Simulation summary

formula & space group & system & theory & remark & result & experimental value \\
\hline
cubic cadmium fluoride & - & - & WC & - & calculated E$_g$ 2.96 eV & optical gap = 8.0 eV (reflection spectroscopy) \\
Hf$_4$W & P$\bar{3}$m1, trigonal & under an applied pressure of 0.5 GPa & MACE-MPA-0 (machine-learned potential) & - & volume per atom 21.1 Å3/atom & - \\
Ni$_3$Cu$_3$Sn$_2$ & Pm, monoclinic & - & SCAN & - & electronic DOS in a window of about ±0.2 eV centered on the Fermi energy 0.466 states/eV per atom & - \\
h-scandium nitride & - & - & rev-vdW-DF2 & - & calculated E$_g$ 0.40 eV & ScN (Fm-3m): band gap = 0.9 eV \\
KSrHfBiO$_6$ & F$\bar{4}$3m, cubic & - & GGA-PBEsol & - & calculated E$_g$ 1.46 eV & - \\
Sc$_3$HfRu$_8$ & R3m, rhombohedral & - & LDA & - & electronic DOS in a window of about ±0.4 eV centered on the Fermi energy 0.987 states/eV per atom & - \\
Ti2Nb3VN6 & Cm & - & PET-OMat-S (machine-learned potential) & - & volume per atom 10.3 Å3/atom & - \\
bismuth selenochloride & Pnma, orthorhombic & - & PBE+D3(BJ) & - & calculated E$_g$^dir 1.723 eV & - \\
AlInAu2Sb4 & P222, #16 & keeping the AlInGa2Sb4 lattice & LDA & - & electronic DOS in a window of about ±0.2 eV centered on the Fermi energy 0.519 states/eV per atom & - \\
thortveitite-type zinc pyrovanadate & - & - & r²SCAN & - & conduction-band effective mass 1.43 m₀ & - \\
ordered Hg$_{0.5}$Zn$_{0.5}$S & R3m, rhombohedral & under biaxial strain of +3% in the (0001) plane & PET-OMat-S (machine-learned potential) & without LO-TO splitting & highest phonon wavenumber at q = 0 (without LO–TO splitting) 297 1/cm & - \\
calcium selenate & Cmcm, orthorhombic & - & GGA-PBEsol & - & Voigt–Reuss–Hill shear modulus 27.17 GPa; Young's modulus (Voigt–Reuss–Hill average) 70.51 GPa; ν$_{VRH}$ 0.298; polycrystalline longitudinal elastic wave velocity v$_l$ 5.083 km/s; isotropic aggregate V$_S$ 2.728 km/s & - \\
ordered Si$_{0.5}$Sn$_{0.5}$ & P$\bar{6}$m2, hexagonal & - & GFN1-xTB (tight binding) & - & bulk modulus 69 GPa & - \\
Au$_3$In$_2$Ag & C2/m, monoclinic & - & PET-OMAD-S (machine-learned potential) & doubtful: it relaxed to a cell whose proportions differ from the given one's by over 8% & volume per atom 18.8 Å3/atom & - \\
ZnInAlO4 & Imma & +3.38% shear strain between [100] and [001] & PBE0@PBE & - & calculated E$_g$ 4.49 eV & - \\
AsSbSTe$_2$ & R3m, rhombohedral & under an applied pressure of 3 GPa & r2SCAN+rVV10 & - & calculated E$_g$ 0.38 eV & - \\